1. PdTe2 [P-3m1]: r²SCAN+rVV10 lattice constant a 4.051 Å, lattice constant c 5.172 Å, density 8.171 g/cm³, mean distance to the nearest neighbour 2.712 Å [measured: a = 4.036, c = 5.13 Å (CdI2 type, polycrystal), density = 8.29 g/cm³ (CdI2 type, polycrystal)]
2. RbIn4I5 [I4/m, #87]: hybrid DFT (HSE06) lattice constant a 11.26 Å, lattice constant c 7.125 Å, density 4.335 g/cm³, mean distance to the nearest neighbour 3.490 Å, shortest distance from Rb to its first shell of neighbours 3.562 Å, longest distance from Rb to its first shell of neighbours 3.669 Å
3. HfGe [P63/mmc, #194]: DFT (r2SCAN) lattice constant a 4.014 Å, lattice constant c 5.635 Å, density 10.61 g/cm³, mean distance to the nearest neighbour 2.712 Å
4. CoPt3Al4 [R3, #146], P = 6 GPa: DFT (r2SCAN) lattice constant a 6.755 Å, lattice constant c 8.213 Å, density 11.54 g/cm³, mean distance to the nearest neighbour 2.468 Å, shortest distance from Pt to its first shell of neighbours 2.483 Å, longest distance from Pt to its first shell of neighbours 2.964 Å
5. MgBeSe2 [Cm, #8]: DFT (r2SCAN) lattice constant a 12.91 Å, lattice constant b 3.875 Å, lattice constant c 6.919 Å, density 3.716 g/cm³, mean distance to the nearest neighbour 2.325 Å, β of the conventional cell 99.05 °
6. VSb2 [I4/mcm, #140], under biaxial strain of -1% in the (110) plane: DFT (r2SCAN) lattice constant a 6.552 Å, lattice constant c 5.521 Å, density 8.252 g/cm³, mean distance to the nearest neighbour 2.809 Å, shortest distance from V to its first shell of neighbours 2.760 Å, longest distance from V to its first shell of neighbours 2.845 Å [measured: unstrained VSb2 (CuAl2 type (C16), I4/mcm): a = 6.54, c = 5.62 Å]
7. SrAg2S2 [I41/amd, #141]: hybrid DFT (HSE06) lattice constant a 6.160 Å, lattice constant c 12.81 Å, density 5.021 g/cm³, mean distance to the nearest neighbour 2.504 Å
8. Ti2Se3 [R-3c, #167], under biaxial strain of +1% in the (0001) plane: DFT (r2SCAN) lattice constant a 6.459 Å, lattice constant c 17.42 Å, density 5.264 g/cm³, mean distance to the nearest neighbour 2.552 Å, shortest distance from Ti to its first shell of neighbours 2.552 Å, longest distance from Ti to its first shell of neighbours 2.777 Å
9. VPdS2 [P-6m2]: DFT-PBEsol lattice constant a 3.060 Å, lattice constant c 7.489 Å, density 6.056 g/cm³, mean distance to the nearest neighbour 2.277 Å
10. ordered Al0.8Ga0.2N [Immm, #71], under biaxial strain of -2.4% in the (001) plane: DFT (r2SCAN) lattice constant a 2.813 Å, lattice constant b 3.978 Å, lattice constant c 14.54 Å, density 5.056 g/cm³, mean distance to the nearest neighbour 1.989 Å, shortest distance from Ga to its first shell of neighbours 1.989 Å
11. CuPt-type In0.5Al0.5P, P = 6 GPa: DFT (r2SCAN) lattice constant a 3.929 Å, lattice constant c 19.31 Å, density 3.933 g/cm³, mean distance to the nearest neighbour 2.360 Å, shortest distance from Al to its first shell of neighbours 2.307 Å, longest distance from Al to its first shell of neighbours 2.369 Å
12. HgCN2 [P21/c, #14], +2.4% [001] uniaxial strain: r²SCAN+rVV10 lattice constant a 5.502 Å, lattice constant b 6.974 Å, lattice constant c 6.886 Å, density 6.567 g/cm³, mean distance to the nearest neighbour 1.434 Å, shortest distance from N to its first shell of neighbours 1.187 Å [measured: HgCN2 (P21/c): a = 5.552 Å (diffraction by Liu et al., on the paper's own axes)]
13. MgAgSe2O6 [C2/m, #12], -1.2% [100] uniaxial strain: DFT (r2SCAN) lattice constant a 8.236 Å, lattice constant b 5.450 Å, lattice constant c 6.502 Å, density 4.405 g/cm³, mean distance to the nearest neighbour 1.768 Å, shortest distance from Mg to its first shell of neighbours 2.017 Å
14. Fe2Zn2OTe3 [C222, #21]: DFT-PBEsol lattice constant a 5.314 Å, lattice constant b 5.330 Å, lattice constant c 11.92 Å, density 6.308 g/cm³, mean distance to the nearest neighbour 2.324 Å
15. ZnIn3PTe4 [P1]: hybrid DFT (HSE06) lattice constant a 6.161 Å, lattice constant b 7.509 Å, lattice constant c 7.532 Å, density 5.446 g/cm³, mean distance to the nearest neighbour 2.594 Å, mean distance from Te to its 3 nearest neighbours 2.785 Å
16. Pd4AuSn [C2/m, #12]: DFT (r2SCAN) lattice constant a 8.861 Å, lattice constant b 3.941 Å, lattice constant c 5.812 Å, density 12.76 g/cm³, mean distance to the nearest neighbour 2.792 Å, β of the conventional cell 108.0 °
17. AgAuS [P21/m, #11]: hybrid DFT (HSE06) lattice constant a 4.419 Å, lattice constant b 6.010 Å, lattice constant c 5.874 Å, density 7.589 g/cm³, mean distance to the nearest neighbour 2.392 Å, mean distance from S to its 4 nearest neighbours 2.415 Å [measured: AgAuS (petrovskaite): density = 9.44 g/cm³ (X-ray density)]
18. CsScGeBr6 [P312, #149], P = 1 GPa: DFT (r2SCAN) lattice constant a 7.023 Å, lattice constant c 7.758 Å, density 3.658 g/cm³, mean distance to the nearest neighbour 2.755 Å, shortest distance from Br to its first shell of neighbours 2.647 Å, longest distance from Br to its first shell of neighbours 2.772 Å
19. Ag5Sn [P-62m, #189], under biaxial strain of +2% in the (0001) plane: DFT (r2SCAN) lattice constant a 5.209 Å, lattice constant c 4.764 Å, density 9.758 g/cm³, mean distance to the nearest neighbour 2.945 Å, shortest distance from Ag to its first shell of neighbours 2.942 Å, longest distance from Ag to its first shell of neighbours 3.042 Å
20. InAl3Ga2N6 [Cm, #8], under biaxial strain of +1.5% in the (001) plane: DFT (r2SCAN) lattice constant a 5.633 Å, lattice constant b 9.744 Å, lattice constant c 5.120 Å, density 4.955 g/cm³, mean distance to the nearest neighbour 1.929 Å, shortest distance from In to its first shell of neighbours 2.158 Å
21. Ba2IrCu [R3m], at 1 GPa: DFT (r2SCAN) lattice constant a 4.356 Å, lattice constant c 24.66 Å, density 6.520 g/cm³, mean distance to the nearest neighbour 2.869 Å, shortest distance from Ba to its first shell of neighbours 3.224 Å, longest distance from Ba to its first shell of neighbours 3.226 Å
22. YScIn2N4 [I4/mmm]: hybrid DFT (HSE06) lattice constant a 4.682 Å, lattice constant c 9.316 Å, density 6.821 g/cm³, mean distance to the nearest neighbour 2.297 Å, shortest distance from In to its first shell of neighbours 2.329 Å, longest distance from In to its first shell of neighbours 2.343 Å
23. CaGa2 [P63/mmc, #194]: DFT-PBEsol lattice constant a 4.430 Å, lattice constant c 7.206 Å, density 4.868 g/cm³, mean distance to the nearest neighbour 2.742 Å [measured: a = 4.471, c = 7.392 Å (Guinier powder XRD)]
24. Mg5Zn2O7 [I4/mmm, #139], P = 2.5 GPa: DFT (r2SCAN) lattice constant a 2.972 Å, lattice constant c 29.38 Å, density 4.660 g/cm³, mean distance to the nearest neighbour 2.089 Å, shortest distance from Zn to its first shell of neighbours 2.102 Å, longest distance from Zn to its first shell of neighbours 2.124 Å